compound  symmetry  system  functional  remark  calculated energy gap [eV]  measured
tetragonal CuRhMg₄  I422  -  HSE06  -  0.00  -
ilmenite nickel titanium trioxide  -  -  HSE06  not the ground state  4.07  -
trigonal Be₇CdS₅Se₃  P3m1  +0.5% biaxial strain in the (0001) plane  HSE06  -  2.89  -
orthorhombic AlGa₂B₂N₅  Imm2  at 2 GPa  HSE06  -  4.21  -
tetragonal AlBN₂  P4̄m2  at 6 GPa  TASK  -  3.75  -
orthorhombic stannous sulfide  Pnma  -1.5% biaxial strain in the (001) plane  WC  -  0.85  unstrained SnS (orthorhombic (GeS-type, Pnma)): band gap = 1.16 eV (single crystal, 20 K, x-polarised optical absorption)
trigonal Sn₂Ni₂ScLa  P3̄m1  -  OFR2  -  0.00  -
orthorhombic Sr₃CaS₄  Cmmm  -  r2SCAN0  -  4.38  -
orthorhombic magnesium metastannate  Imma  -  HSE06  -  3.12  MgSnO3 (phase not stated): optical gap = 3.38 eV (film, direct allowed, spray-deposited from 1:1 Mg:Sn solution, annealed at 500 C, Tauc plot)
cubic PbAlCa₆O₂  Fm3̄m  -  HSE06  -  0.00  -
orthorhombic Hg₂SrO₃  Immm  -  r²SCAN  -  0.00  -
MgScRhSn  F-43m  -  r2SCAN+rVV10  -  0.00  -